With r²SCAN, we obtain for Al3MoRu2 [P4/mmm] a bulk elastic modulus of 205 GPa. With GGA-PBEsol, we obtain for Ta2RhPt [Cmmm, orthorhombic] a volume of 16 Å3/atom. With GGA-PBEsol, we obtain for cubic strontium titanium oxide ((111)-plane biaxial strain: +2.4%) a volume of 12 Å3/atom. As measured, unstrained SrTiO3 (Pm-3m) has a volume of 11.91 Å³/atom (diffraction). With r2SCAN+rVV10, we obtain for Ba3ZrTi2O9 [Amm2] (at 12 GPa) an electron band mass of 0.63 m_0. With r²SCAN, we obtain for Au4AgSn [Cmmm] a formation energy from the elements of 0.0 eV per atom. Calculations on tetragonal strontium zirconium oxide with GGA-PBEsol yield an electron band mass of 0.69 m_0. With BEEF-vdW, we obtain for Mg2SnHg2S5 [R3m] (at 12 GPa) a DOS near E_F (about ±0.2 eV) of 0.143 states/eV per atom. Calculations on Pt5GaAs [P4/mmm] with OFR2 yield a reflectance at 589 nm of 64.99 %, a RI at 589 nm of 3.922, an extinction coefficient k at 589 nm of 4.537, a RI at 193 nm of 1.993 and an extinction coefficient k at 193 nm of 1.995. Calculations on a 2D sheet of ordered NbS1.5Te0.5 with HSE yield a computed band gap of 0.0 eV. Calculations on Zr2AgGa3 [R-3m] with mBEEF yield a DOS near E_F (about ±0.2 eV) of 0.540 states/eV per atom. Calculations on YSO [P1, triclinic] with HSE yield a directionally averaged hole effective mass (harmonic mean) of 1.633 m_0. Calculations on AgCNTe [Pnnm, orthorhombic] with MACE-MPA-0 (machine-learned potential) yield a formation energy from the elements of 0.3 eV per atom. Calculations on Zr5S4 [I4/m, tetragonal] ((001)-plane biaxial strain: +1.5%) with r²SCAN yield a lattice strain Δd/d_0 of the (001) planes of -1.270 %. With DD-r2SCANH, we obtain for Zr4N2O5 [I4cm, tetragonal] ((110)-plane biaxial strain: +2%) a computed lowest direct band-gap energy E_dir of 4.152 eV. Calculations on C2H6Hg2O6Se2 [C2/c, monoclinic] (under 6 GPa) with RS-DDH yield a computed band gap of 3.9 eV. With MACE-MPA-0 (machine-learned potential), we obtain for Y2Au3Si [Pmm2, orthorhombic] ((100)-plane biaxial strain: +0.5%) a volume of 21 Å3/atom. Calculations on Sc4AsSe4 [C2/m, monoclinic] with LDA yield a DOS near E_F (about ±0.2 eV) of 0.255 states/eV per atom. With GGA-PBEsol, we obtain for RbAg2PS4 [I-42m, tetragonal] a formation energy from the elements of -0.5 eV per atom. With r2SCAN+SOC, we obtain for SnHg3S4 [P-43m, cubic] a computed band gap of 0.5 eV. With r²SCAN, we obtain for Li2TaO3 [C2/m, monoclinic] (atomic ordering with C2/m symmetry) a volume of 10 Å3/atom. With vdW-DF-C09, we obtain for MnPt3O8 [R-3m, rhombohedral] a computed band gap of 0.8 eV. With r²SCAN, we obtain for Mo3Co3Ni2 [Pmm2] a DOS near E_F (about ±0.2 eV) of 0.772 states/eV per atom, a spin polarization near E_F of -25.83 % and a largest local spin magnetic moment μ_spin of 1.960 μ_B. Calculations on MnPd8 [I4/mmm, tetragonal] with GGA-PBEsol yield a volume of 14 Å3/atom. With r²SCAN, we obtain for Sc2InTe [P63/mmc, hexagonal] (using the Sc2InSe cell parameters) an elastic constant C33 of 152.2 GPa, an elastic constant C44 of 77.38 GPa, an isotropic Poisson ratio (VRH) of 0.321, a speed of sound (longitudinal, polycrystalline) of 5.054 km/s, a polycrystalline shear wave velocity of 2.594 km/s and a Debye temperature Θ_D from the average sound velocity of 305.9 K.